DFT results

| Compound | Space group | Theory | Remark | Highest-frequency Γ mode without LO–TO splitting [cm-1] | expt. |
|---|---|---|---|---|---|
| SnTa₂MoS₆ | No. 182 | GGA-PBEsol | without LO-TO splitting | 412 | - |
| NaBiTi₂O₆ (bismuth sodium titanate) | No. 146 | r2SCANh | without LO-TO splitting | 837 | - |
| Ba₇HfTi₆O₂₁ | No. 146 | r²SCAN | without LO-TO splitting | 772 | - |
| SmMn₂O₅ | No. 55 | PBEsol+U | without LO-TO splitting | 668 | - |
| CsTaB2O6 | Pmn21 | r²SCAN | without LO-TO splitting | 1532 | - |
| monoclinic strontium metaniobate | - | r2SCANh | without LO-TO splitting | 908 | - |
| NaTaO3 | R3c | r²SCAN | without LO-TO splitting | 953 | - |
| zinc-blende indium phosphide | No. 216 | HSE06+D3 | without LO-TO splitting | 315 | highest zone-centre phonon = 306.9 cm⁻¹ (zinc blende (B3), confocal micro-Raman) |
| Sc₆Si₁₀O₂₉ | No. 5 | r²SCAN | without LO-TO splitting | 1200 | - |
| BiSbB₆O₁₂ | No. 3 | r2SCANh | without LO-TO splitting | 1511 | - |
| wurtzite MgO | P63mc | r²SCAN | without LO-TO splitting | 539 | MgO (rocksalt, Fm-3m): highest zone-centre phonon = 396 cm⁻¹ (single crystal, 300 K, infrared spectroscopic ellipsometry) |
| KLaCu₂B₂S₆ | No. 1 | HSE | without LO-TO splitting | 868 | - |
| Bi₃NbO₇ | No. 2 | r2SCANh | without LO-TO splitting | 821 | - |
| Ba₄Ti₄(CN₂)F₂₂ | No. 2 | r2SCANh | without LO-TO splitting | 2203 | - |
| LiCaAsO₄ | No. 159 | r²SCAN | without LO-TO splitting | 912 | - |
| ZnGa₅Al₆Nb₃O₂₄ | No. 8 | r²SCAN | without LO-TO splitting | 839 | - |
| K₂Hf₃O₆(O₂) | No. 11 | r2SCAN0 | without LO-TO splitting | 1011 | - |
| Pb₄MgSeS₄ | No. 156 | r2SCAN+rVV10 | without LO-TO splitting | 391 | - |
| Li₂MgAlBTe₅ | No. 20 | B3LYP | without LO-TO splitting | 501 | - |
| MgSn₆Ge₇Te₁₄ | No. 146 | r2SCAN+rVV10 | without LO-TO splitting | 181 | - |
| CuAlGe2P4 | I-42m | HSE06+D3 | without LO-TO splitting | 473 | - |
| KHI2 | C2/m | r2SCANh | without LO-TO splitting | 603 | - |
| ordered In₀.₅Al₀.₅P | No. 33 | HSEsol | without LO-TO splitting | 445 | - |
| Rb₄NaLu₃Ta₂O₁₂ | No. 4 | r2SCANh | without LO-TO splitting | 721 | - |